{"formula": "C₈H₆N₂O₂S₄", "sg": "P1̄", "case": "P = 3 GPa", "xc": "r²SCAN+rVV10", "atomic volume [Å3/atom]": 10.5, "lab value": "C8H6N2O2S4 (P-1) at ambient pressure: volume 12.81 Å³/atom (298 K, diffraction)"}
{"formula": "Nb2V2B3", "sg": "C2/m", "xc": "DFT (r2SCAN)", "atomic volume [Å3/atom]": 12.3}
{"formula": "Se3Te2", "sg": "Cc", "xc": "PET-OMat-S+D3(BJ) (machine-learned potential)", "remark": "doubtful: it relaxed to a cell whose proportions differ from the given one's by over 8%", "atomic volume [Å3/atom]": 33.0}
{"formula": "Nb4InGaC2", "sg": "P-6m2", "xc": "DFT (r2SCAN)", "atomic volume [Å3/atom]": 15.1}
{"formula": "ordered Mg₀.₅Cd₀.₅O", "sg": "P4/mmm", "xc": "vdW-DF2", "atomic volume [Å3/atom]": 12.6}
{"formula": "NbRbCs₂OF₅", "sg": "I4mm", "case": "(100) plane strained biaxially by +2%", "xc": "DFT-PBEsol", "atomic volume [Å3/atom]": 20.8}
{"formula": "Cu₄Pd", "sg": "P4₂/m", "xc": "DFT (r2SCAN)", "atomic volume [Å3/atom]": 12.3, "lab value": "volume 12.44 Å³/atom (diffraction)"}
{"formula": "Ni₂RhMo", "sg": "P4/mmm", "xc": "PET-OMat-S (machine-learned potential)", "atomic volume [Å3/atom]": 12.8}
{"formula": "Fe₁₃Ba₂O₂₂", "sg": "Cmce", "xc": "DFT-PBEsol", "remark": "doubtful", "atomic volume [Å3/atom]": 9.7}
{"formula": "ordered W₀.₇₅Mo₀.₂₅O₃", "sg": "Pmm2", "xc": "CHGNet 0.3.0 (machine-learned potential)", "atomic volume [Å3/atom]": 14.5}
{"formula": "cubic GeTe", "sg": "Fm3̄m", "case": "P = 2 GPa", "xc": "vdW-DF", "atomic volume [Å3/atom]": 28.8, "lab value": "GeTe (Fm-3m) at ambient pressure: volume 26.81 Å³/atom (diffraction)"}
{"formula": "PtCaN", "sg": "P4₂/mmc", "xc": "SevenNet-l3i5 (machine-learned potential)", "atomic volume [Å3/atom]": 16.9}